[HSE06 hybrid DFT] wolframite-type GaTaO4 in P2/c: calculated band-gap energy = 5.2 eV; vs observed: band gap 4.61 eV (powder, diffuse reflectance)
[HSE06 hybrid DFT] Pb2MgGeS4 in Pmm2: calculated minimum direct band gap = 0.504 eV
[DFT (PBEsol)] silica (SiO2) in P6322, -2.4% uniaxial strain along [0001], other dimensions held: conduction-band effective mass = 0.57 mₑ; vs observed: SiO2 (amorphous): electron mass 0.5 m_e (film, tunnelling effective mass, thermally grown thin oxide, Fowler-Nordheim tunnelling)
[DFT (PBEsol)] TaMoCo5Rh in P4/mmm: E_f = -0.2 eV atom⁻¹
[DFT (PBEsol)] MnFe2MgN in P4/mmm, +2% biaxial strain in the (001) plane: average DOS within approximately ±0.2 eV of the Fermi level = 0.817 states/eV per atom, spin polarisation near the Fermi level = -39.74 %, maximum site-projected spin moment = 1.630 μ_B, magnetocrystalline anisotropy energy (positive for an easy axis) = -0.024 meV atom⁻¹, E_MCA/V (easy axis positive) = -0.347 MJ/m³, orbital moment m_orb of the most strongly magnetic element = 0.034 μ_B
[DFT-LDA] Hf3SSe3Te2 in Cm: average DOS within approximately ±0.2 eV of the Fermi level = 0.099 states/eV per atom
[r2SCAN meta-GGA] Fr3YLu2S6 in C2/m, at 1 GPa (remark: doubtful): conduction-band effective mass = 0.43 mₑ
[r2SCAN meta-GGA] zircon-type hafnium silicate, +1% biaxial strain in the (001) plane: calculated band-gap energy = 5.9 eV; vs observed: unstrained HfSiO4 (amorphous): band gap 6.0 eV
[PET-OMAD-S (machine-learned potential)] Zr2GeC MAX phase, +2.25% biaxial strain in the (0001) plane: cell volume per atom = 17 Å³/atom
[r2SCAN meta-GGA] La2FeAlO6 in C2/m, +2% biaxial strain in the (001) plane: maximum site-projected spin moment = 4.105 μ_B, E_strain = 10.18 meV atom⁻¹, average in-plane stress (σ_xx + σ_yy)/2 (tensile > 0) = 7.048 GPa
[OFR2] LaPtGe2Si in I4mm: cell volume per atom = 19 Å³/atom
[r2SCAN meta-GGA] MgSbTe2Br in C2/m, on the lattice of MgSbTe2I: calculated band-gap energy = 1.4 eV